First-principles data

Compound  Symmetry  System  Theory  Result  lab value
W₅Ir  Cmmm, #65  -  SevenNet-l3i5 (machine-learned potential)  volume 16.1 Å³ per atom  -
CaHgPH  P6₃mc, #186  -  AK13  mean electronic relative permittivity 8.569; long-wavelength refractive index (mean over directions) 2.927  -
Nb5W  P4/mmm  -  MS2  density of states within about 0.2 eV of the Fermi level 1.223 states/eV per atom  -
Rb₂NbCl₆  Fm3̄m, #225  same cell size and shape as Rb₂NbBr₆  r²SCAN  theoretical band gap 0.00 eV  -
Ca8Co  Fm-3m  -  HSE06  bulk modulus 18 GPa  -
TiSHI  R3m, #160  -  mBJ  electron effective mass 1.57 electron masses  -
Cs₂InBiBr₆  Fm3̄m, #225  biaxial ε_∥ = -2%, (001) plane  GGA-PBEsol  theoretical band gap 0.00 eV  -
Sn₂Pt₂S₃Se₅  Pm, #6  -  r2SCAN+rVV10  formation energy -0.45 eV per atom  -
V₃WTi₂C₆  P3̄m1, #164  -  HSE06  formation energy -0.59 eV per atom  -
Ta₃Ru₃Cu₄  P3m1, #156  -  MACE-MPA-0 (machine-learned potential)  elastic constant C44 40.83 GPa; Poisson's ratio (Hill average) 0.362; longitudinal speed of sound in a polycrystal 4.351 km/s; transverse speed of sound in a polycrystal 2.024 km/s; elastic Debye temperature 277.8 K  -
KCuBi2O2Se2  P-4m2  on the lattice of AgCuBi2O2Se2  GGA-PBEsol  theoretical band gap 0.50 eV  -
RbTlCu₂H₄  F4̄3m, #216  -  HSE06  theoretical band gap 2.35 eV  -
TiSe  Pnma  -2.4% biaxial strain in the (001) plane  GAM  density of states within about 0.2 eV of the Fermi level 0.496 states/eV per atom; energy relative to the unstrained cell 12.90 meV/atom; mean in-plane stress, positive in tension -4.424 GPa  -
Fe₆GaGe  P6̄m2, #187  biaxial ε_∥ = -1%, (0001) plane  WC  density of states within about 0.2 eV of the Fermi level 0.636 states/eV per atom; spin polarisation near the Fermi level -20.39 %; largest spin moment on one atom 2.199 μB  -
ScMn₆Al₂Ge₄  P6̄m2, #187  spin-restricted  WC  density of states within about 0.4 eV of the Fermi level 1.247 states/eV per atom  -
Ti₂V₂C₃N  R3̄m, #166  -  MACE-MPA-0 (machine-learned potential)  elastic constant C44 215.6 GPa; Poisson's ratio (Hill average) 0.243; longitudinal speed of sound in a polycrystal 10.09 km/s; transverse speed of sound in a polycrystal 5.875 km/s; elastic Debye temperature 918.4 K  Ti2V2C3N (alloy, Fm-3m): Poisson's ratio 0.2 (sound velocity)